First-principles data

Task: estimate the HSE result for CaGeP2S6 (space group #14).
Answer: calculated band gap 3.14 eV

Q: What does r2SCAN+rVV10 give for CuBr2Cl5 (space group #11)?
A: The calculated band gap is 0.19 eV.

Task: estimate the r2SCAN+rVV10 result for KBaBi (space group P-62m).
Answer: calculated band gap 0.70 eV

Task: estimate the HSE06+D3 result for PS (space group #12).
Answer: calculated band gap 1.39 eV

Q: What does HSE give for K2CdTe2 (space group #71)?
A: The calculated band gap is 1.13 eV.

Q: What does rev-vdW-DF2 give for ordered LiMg0.5Cd0.5Sb (space group #122)?
A: The calculated band gap is 0.96 eV.

In experiments on W0.5Mo0.5Se2 (monolayer, P63/mmc), the optical gap is 1.57 eV (monolayer, 300 K, photoluminescence).
Task: estimate the r2SCAN+D4 result for ordered W0.5Mo0.5Se2 (space group #187).
Answer: calculated band gap 1.32 eV

Q: What does HSE give for SrB2S4 (space group #9)?
A: The calculated band gap is 3.31 eV.

Q: What does HSE06+D3 give for LiBaSb (space group Pnma)?
A: The calculated band gap is 0.94 eV.

Task: estimate the DFT-LDA result for LuCo (space group #221).
Answer: calculated band gap 0.00 eV

Task: estimate the r²SCAN result for MoP3 (space group Pnma).
Answer: calculated band gap 0.00 eV

Task: estimate the HSE06 with spin-orbit coupling result for TlBS2 (space group #166).
Answer: calculated band gap 2.32 eV

Q: What does r²SCAN give for Li2PNS2 (space group Cmc21)?
A: The calculated band gap is 3.27 eV.

Q: What does HSE give for Bi4MgNb2O12 (space group Fmm2)?
A: The calculated band gap is 4.28 eV.

Q: What does GW (G0W0@r2SCAN) give for MgB4 (magnesium tetraboride) (space group #62)?
A: The calculated band gap is 0.79 eV.

Q: What does r²SCAN give for Li2BeSiS4 (space group #31)?
A: The calculated band gap is 3.22 eV.